Computed values

| compound | space group | system | theory | remark | result | measured |
|---|---|---|---|---|---|---|
| AgCu2Sn4 | C2/m, monoclinic | - | DFT (PBEsol) | - | electronic density of states near the Fermi level (within about 0.2 eV) 0.364 states/eV per atom; modulus of rigidity (Hill average) 20.78 GPa; Young's modulus E in the Hill approximation 57.23 GPa; Voigt-Reuss-Hill Poisson ratio ν_VRH 0.377; polycrystalline longitudinal sound velocity 3.586 km s⁻¹; isotropic aggregate V_S 1.594 km s⁻¹ | - |
| NaFeO3 | R-3, rhombohedral | - | HSE12 | - | calculated bandgap energy 2.76 eV | - |
| RuFe2ZnC | P4/mmm, tetragonal | - | BLYP | - | atomic volume 12.2 Å³ per atom | - |
| Ti3MoGa2 | Cmmm | - | DFT-LDA | doubtful: it includes the strain energy of another functional's geometry | formation energy per atom -0.48 eV per atom | - |
| Fe5Si | P-3m1, trigonal | +0.5% (0001) biaxial strain | r²SCAN+rVV10 | doubtful | atomic volume 11.4 Å³ per atom | - |
| CdMnS2 | Cm, monoclinic | +0.5% (100) biaxial strain | DFT (PBEsol) | - | longest center-to-vertex distance in the Cd coordination polyhedron 2.529 Å; out-of-plane strain normal to (100) -0.500 % | - |
| Ca3SiO | Imma | -1% uniaxial strain along [010] | HSE06 hybrid DFT | - | atomic volume 20.8 Å³ per atom | unstrained Ca3SiO (Pnma): volume = 20.98 Å³/atom (diffraction) |
| Sc6AsS4 | Cmcm, orthorhombic | - | DFT (PBEsol) | - | formation energy per atom -1.76 eV per atom | - |